MnSb2O6 (P321): theory against experiment

Curie-Weiss temperature
- calculated, r2SCAN+U: -28 K
- experiment: -20 K (stable trigonal P321, approximate, fit over 200-300 K, Curie-Weiss fit)
- experiment: -19.6 K (from the magnetic susceptibility, on a powder)

Lattice constant c
- calculated, PBE+U: 4.805 Å
- experiment: 4.723 Å (diffraction)
- experiment: 4.724 Å (trigonal chiral P321, single crystal, 50 K, single-crystal neutron diffraction)
- experiment: 4.721 Å (diffraction)
- experiment: 4.727 Å (trigonal chiral layered, powder, hexagonal setting, X-ray diffraction)

Volume
- calculated, r2SCAN+U: 11.88 Å³/atom
- calculated, PBE+U: 12.34 Å³/atom
- calculated, HSE06: 11.82 Å³/atom
- experiment: 11.73 Å³/atom (diffraction)
- experiment: 11.75 Å³/atom (diffraction)